Calculated properties

Formula & Symmetry & System & Functional & Result \\
\hline
Nd4Mg3Co2 & P2/m & - & DFT-LDA & shear modulus 23 GPa; elastic modulus (E) 59 GPa \\
monoclinic PbSe3 & P21/m & - & HSE06 hybrid DFT & calculated minimum vertical gap between the valence and conduction bands 0.34 eV; calculated band gap with SOC 0.14 eV \\
orthorhombic Hg3TeSe2(130) & Imm2 & - & r2SCAN meta-GGA & γ_surf 0.13 J/m2 \\
Ta2NbRe & Fm-3m & (110) surface & r2SCAN meta-GGA & H2O adsorption energy ΔE_ads in the molecular state from r2SCAN -0.83 eV \\
tetradymite (Bi2Te2S) & R-3m & - & a fit to the RPA's screening (on r2SCAN's bands) & screening parameter μ 1.17 Å⁻¹ \\
rhombohedral NaMgFeS3O12 & R3c & - & r2SCAN+U & total magnetic moment per atom 0.00 μ_B/atom \\
orthorhombic Al2Ca5Sb6(010) & Pbam & - & r2SCAN+rVV10 & ionisation energy I at the semilocal level 3.02 eV; E_vac − E_CBM (semilocal DFT) 2.68 eV \\
trigonal NbRb2F6 & P-3m1 & - & r2SCAN meta-GGA & mass per unit volume 4.15 g/cm3; decomposition energy (negative if stable) -4 meV atom⁻¹; cohesive energy E_c 4.73 eV atom⁻¹ \\
SmHf2Rh3 & P4/mmm & - & r2SCAN meta-GGA & volume 18.6 Å^3/atom \\
tetragonal GaMg2AgTe4 & I-42m & Br_i & r2SCAN+rVV10, against HSE06's band edges & donor transition level below the conduction band minimum 1.35 eV; acceptor level above the VBM 1.02 eV; depth ΔE of the deepest defect level from the closer of E_c and E_v 1.02 eV \\
spinel Ni2GeO4 & - & neutral V_O & r2SCAN meta-GGA & change in total cell magnetization due to one vacancy 0.00 μ_B \\
orthorhombic Ti4Sr3BaO12(010) & Pmm2 & - & r2SCAN meta-GGA & γ_surf 1.16 J/m2 \\
tetragonal NbZrN2 & P4/mmm & - & r2SCAN+rVV10 & heat of formation -1.59 eV atom⁻¹ \\
rhombohedral Cd3Na2Cl8 & R-3m & - & a hybrid's calculation of manganese's light (HSE06 ΔSCF on r2SCAN+U's structure, scaled to measurement) & luminescence energy of divalent manganese 1.897 eV \\
Ta3C & Cmmm & - & r2SCAN meta-GGA & elongation of the equilibrium crystal shape 1.06; flatness of the Wulff polyhedron 1.03; Wulff area ratio A_{hkl}/A_total for the dominant form 20 %; area-weighted mean surface energy from the Wulff construction 2.946 J/m2; 5 nm particle formation energy -0.014 eV atom⁻¹; sphericity of the equilibrium crystal shape 0.94 \\
CaAl4 & I4/mmm & (112) surface & r2SCAN meta-GGA & adsorption energy E_ads of O at the r2SCAN level -2.036 eV \\